SCAN gives I6 Mg1 Rb1 Sb1 [P312] (remark: doubtful: it includes the strain energy of another functional's geometry) a formation energy per atom of -1.09 eV atom⁻¹. DFT-PBEsol gives ordered Cd₀.₂Zn₀.₈Se [R3m] ((0001) in-plane biaxial strain of -2.25%) a strain energy per atom of 8.897 meV/atom and a mean in-plane stress (negative in compression) of -2.768 GPa. AM05 predicts that Ir1 La1 Na1 Sr2 [P4/mmm] has a volume of 39.3 A^3/atom. DFT (r2SCAN) gives Er2SbO2 [I4/mmm] (on the lattice of La2SbO2) a net magnetization of 1.17 μB/atom. BEEF-vdW predicts that ordered HfTe₀.₅Se₀.₅ [Imma] has a formation energy per atom of -0.81 eV atom⁻¹. DFT (r2SCAN) predicts that ZrV3 [Fm-3m] has a frequency of the lowest Γ-point optical mode (negative values denote imaginary frequencies) of 108.2 cm⁻¹. DFT (r2SCAN) predicts that Ge2 Ta2 Y1 [I4/mmm] has a bulk resistivity at room temperature of 12.9 micro-ohm cm. hybrid DFT (HSE06) predicts that MgAgZn2 [P4/mmm] (on the lattice of MgPdZn2) has a calculated energy band gap of 0.00 eV. DFT (r2SCAN) predicts that AgSbF6 [R-3] (at 6 GPa) has a volume of 13.1 A^3/atom. In experiments on AgSbF6 (Ia-3) at ambient pressure, the volume is 14.70 Å³/atom (diffraction). SCAN+rVV10 predicts that Li1 P3 Si2 [Imm2] has a directional harmonic mean hole mass ⟨1/mh*⟩⁻¹ of 0.589 m0. DFT-PBEsol predicts that SrHfV2O8 [P-3m1] has a G_VRH of 26.79 GPa, a VRH-averaged elastic modulus E of 71.88 GPa, a C11 of 136.8 GPa, a C12 of 71.70 GPa and a C13 of 41.62 GPa. hybrid DFT (HSE06) predicts that Ba4 Li1 Zn1 [P4/mmm] has a calculated energy band gap of 0.00 eV. DFT-PBEsol gives K2 Se4 Ta1 Tl1 [I4̄2m] ((001) in-plane biaxial strain of -3.6%) a frequency of the lowest Γ-point optical mode (negative values denote imaginary frequencies) of 42.46 cm⁻¹, a relative permittivity εr (electronic contribution, averaged over directions) of 6.169, a long-wavelength refractive index n∞ averaged over polarisation directions of 2.484 and a Δn (ne − no) of 0.430. PBEsol+D3 predicts that Al8P3As4Sb [Pm] has a directional harmonic mean hole mass ⟨1/mh*⟩⁻¹ of 0.297 m0. LAK gives As1 Ba2 Cd4 P2 Sb1 [I4mm] (remark: doubtful: it includes the strain energy of another functional's geometry) a formation energy per atom of -0.59 eV atom⁻¹. hybrid DFT (HSE06) predicts that NaAgGa2S2Te2 [C2] has a transverse acoustic velocity vT in polycrystalline form of 1.844 km s⁻¹ and a Debye temperature ΘD from the average sound velocity of 205.5 K. r2SCAN-L gives Ca1 Fe2 P1 Si1 [I4mm] a volume of 14.6 A^3/atom. HISS+SOC gives CdSe [P21/m] (at 1.5 GPa) a volume of 28.3 A^3/atom. Measurements on CdSe (P63mc) at ambient pressure find a volume of 28.05 Å³/atom (diffraction). hybrid DFT (HSE06) predicts that KRuF₆ (potassium hexafluororuthenate(V)) [P312] has a calculated energy band gap of 3.83 eV. evGW0@r2SCAN predicts that Ba2 Li2 S5 Zr1 [C2/m] ((001) in-plane biaxial strain of +1%) has a calculated minimum vertical band gap of 2.811 eV. SOGGA predicts that Cu1 Lu3 Sb2 Te2 [P4̄m2] has a directional harmonic mean hole mass ⟨1/mh*⟩⁻¹ of 0.700 m0. DFT (r2SCAN) gives Ag1 Ba1 Na1 S4 Sn1 [I4̄] (remark: without LO-TO splitting) a highest Γ-point phonon frequency of 349 cm⁻¹. EAM (force field) predicts that Al1 Co3 W2 [Cmmm] ((001) in-plane biaxial strain of -3.6%) (remark: doubtful: it relaxed to a cell whose proportions differ from the given one's by over 8%) has a strain energy per atom of 17.70 meV/atom and a mean in-plane stress (negative in compression) of -5.721 GPa. DFT (r2SCAN) gives Si1 Ta1 Zr1 [P6̄2m] a volume of 17.9 A^3/atom.